Calculated properties

hybrid DFT (HSE06) predicts that PbGe4STe4 (No. 160) has a calculated minimum direct band gap of 1.249 eV. DFT (PBEsol) predicts that 27R-SiC ((0001) plane strained biaxially by +1%, remaining dimensions unchanged) has a calculated minimum direct band gap of 3.059 eV. Experimentally, unstrained SiC (3C, F-43m) has a smallest direct gap of 6.0 eV (298 K). DFT (r2SCAN) predicts that trigonal LiNbO3 (-1% [1-100] uniaxial strain) has a calculated minimum direct band gap of 4.034 eV. Experimentally, unstrained LiNbO3 (R3c) has a smallest direct gap of 3.8 eV (single crystal, optical absorption). HSE06@PBE gives HfO2 (No. 29) a calculated minimum direct band gap of 6.516 eV. As measured, HfO2 (monoclinic, P21/c) has a smallest direct gap of 5.61 eV (powder, 300 K, diffuse reflectance). HSE06@PBE gives SrCl2 (No. 58) a calculated minimum direct band gap of 6.720 eV. When SrCl2 (Fm-3m) is measured, the band gap is 7.5 eV. PBE0@PBE predicts that NaLiC2 (C2/c) (+0.75% biaxial strain in the (001) plane) has a calculated minimum direct band gap of 5.546 eV. hybrid DFT (HSE06) predicts that Ge3Si (No. 12) (+1% [001] uniaxial strain) (remark: doubtful: the step to a band edge, which was taken from another method's bands, may not hold here) has a calculated minimum direct band gap of 0.951 eV. PBE+D3(BJ) gives wurtzite-derived ZnSiN2 (+1.5% [010] uniaxial strain) a calculated minimum direct band gap of 3.861 eV. DFT (r2SCAN) gives ZrTi3O8 (C222) (+2.4% shear strain between [100] and [010]) (remark: doubtful: the cells may differ in a second way, such as a distortion that only some of them made, so their differences needn't come from the stated change) a calculated minimum direct band gap of 2.661 eV. HSE03 gives MgPbSSe (No. 156) a calculated minimum direct band gap of 2.215 eV. HSE06@PBE gives BaSrZr2O6 (No. 44) (at a pressure of 16 GPa) a calculated minimum direct band gap of 5.636 eV. PBE+D3(BJ) gives MgSeO (No. 146) (in the MgTeO lattice) a calculated minimum direct band gap of 1.417 eV. PBE+D3(BJ) gives Ge3Si3N8 (No. 6) ((001) plane strained biaxially by -3%) a calculated minimum direct band gap of 3.160 eV. DFT (PBEsol) gives SrSnTi2O6 (No. 123) (at a pressure of 2 GPa) a calculated minimum direct band gap of 1.586 eV. LAK predicts that Cd3Zn3C2Se2 (No. 35) (remark: doubtful: the gap is so narrow that the bands may be crossed or inverted) has a calculated minimum direct band gap of 0.186 eV. PBE0 gives MgZn3S2Se2 (P3m1) a calculated minimum direct band gap of 3.338 eV. GW (G0W0 from PBE) gives La2SSe2 (P-6m2) (-0.5% biaxial strain in the (10-10) plane) a calculated minimum direct band gap of 2.468 eV. AM05 predicts that cubic Cu3N (-2.4% [001] uniaxial strain) has a calculated minimum direct band gap of 0.688 eV. Experiment gives Cu3N (Pm-3m) a smallest direct gap of 1.9 eV (direct Tauc gap, N-rich film sputtered in N2+Ar at 5.0 Pa, surface oxidised, transmission). DFT (r2SCAN) gives a two-dimensional (2D) nanosheet of Bi3SbTe6 (biaxial in-plane strain ε = +0.8%) a calculated minimum direct band gap of 1.318 eV. PBE0@PBE predicts that collinsite (Ca2MgH4P2O10) ((001) plane strained biaxially by -2%) has a calculated minimum direct band gap of 8.579 eV. DFT (r2SCAN) gives tetragonal AgInS2 a calculated minimum direct band gap of 0.810 eV. In the lab, it shows a band gap of 1.87 eV (tetragonal chalcopyrite). DFT (PBEsol) gives Ba2ZrPbO6 (No. 123) a calculated minimum direct band gap of 1.500 eV. HSE06@PBE predicts that GeSiO4 (No. 166) has a calculated minimum direct band gap of 5.623 eV. GW (G0W0 from PBEsol) gives tetragonal perovskite BaTiO3 a calculated minimum direct band gap of 3.801 eV. In experiments on it, the smallest direct gap is 3.05 eV (tetragonal, single crystal, 298 K, from k^2 extrapolation, optical absorption edge).